Calculated properties

In the lab, CuNd2O4 (I4/mmm) shows a highest zone-centre phonon of 510 cm⁻¹ (single crystal, 300 K, infrared reflectance). When T′-phase CuNd2O4 is calculated with PBE+D3 (remark: without LO-TO splitting), the highest Γ-point phonon frequency is 505 cm^-1.
Experimentally, KCoF3 (Pm-3m) has a highest zone-centre phonon of 422.9 cm⁻¹ (infrared reflectivity fit). When perovskite KCoF3 (Pm-3m) is calculated with vdW-DF2 (remark: without LO-TO splitting), the highest Γ-point phonon frequency is 393 cm^-1.
When Li3NiCoMnO6 (C2) is calculated with B3LYP (remark: without LO-TO splitting), the highest Γ-point phonon frequency is 617 cm^-1.
Measurements on CuO (C2/c) find a highest zone-centre phonon of 625 cm⁻¹ (monoclinic (tenorite), powder, 300 K, Raman spectroscopy). When tenorite (CuO) is calculated with BLYP (remark: without LO-TO splitting), the highest Γ-point phonon frequency is 503 cm^-1.
As measured, KO3Ta (Pm-3m) has a highest zone-centre phonon of 838 cm⁻¹ (cubic perovskite, 295 K, infrared reflectance). We ran PET-MAD, harmonic, on a structure that the potential relaxed and DFT didn't on KO3Ta (Pm-3m) (remark: without LO-TO splitting) and found that its highest Γ-point phonon frequency is 489 cm^-1.
Experimentally, BaO3Zr (Pm-3m) has a highest zone-centre phonon of 516 cm⁻¹ (cubic perovskite, single crystal, infrared reflectivity with Kramers-Kronig analysis). We ran DFT-LDA on cubic BaO3Zr (Pm-3m) (remark: without LO-TO splitting) and found that its highest Γ-point phonon frequency is 526 cm^-1.
Experimentally, BaSe (Fm-3m) has a highest zone-centre phonon of 100 cm⁻¹ (infrared reflection TO mode). We ran PET-OMAD, harmonic, on a structure that the potential relaxed and DFT didn't on rock-salt BaSe (Fm-3m) (remark: without LO-TO splitting) and found that its highest Γ-point phonon frequency is 106 cm^-1.
We ran r2SCANh on monoclinic KLuO8W2 (remark: without LO-TO splitting) and found that its highest Γ-point phonon frequency is 961 cm^-1.
As measured, InN (F-43m) has a highest zone-centre phonon of 457 cm⁻¹ (film, Raman scattering). We ran BLYP on wurtzite InN (remark: without LO-TO splitting) and found that its highest Γ-point phonon frequency is 518 cm^-1.
In experiments on BiO4Sb (C2/c), the highest zone-centre phonon is 783 cm⁻¹ (powder, Raman). We ran PBE0 on kyawthuite (BiO4Sb) (remark: without LO-TO splitting) and found that its highest Γ-point phonon frequency is 803 cm^-1.
As measured, O4WZn (P2/c) has a highest zone-centre phonon of 906.9 cm⁻¹ (Raman scattering). We ran PET-OMat, harmonic, on a structure that the potential relaxed and DFT didn't on O4WZn (P2/c) (remark: without LO-TO splitting) and found that its highest Γ-point phonon frequency is 840 cm^-1.
Experiment gives As2CuO4 (P42/mbc) a highest zone-centre phonon of 810 cm⁻¹ (micro-Raman). We ran PET-OMat, harmonic, on a structure that the potential relaxed and DFT didn't on trippkeite As2CuO4 (remark: without LO-TO splitting) and found that its highest Γ-point phonon frequency is 744 cm^-1.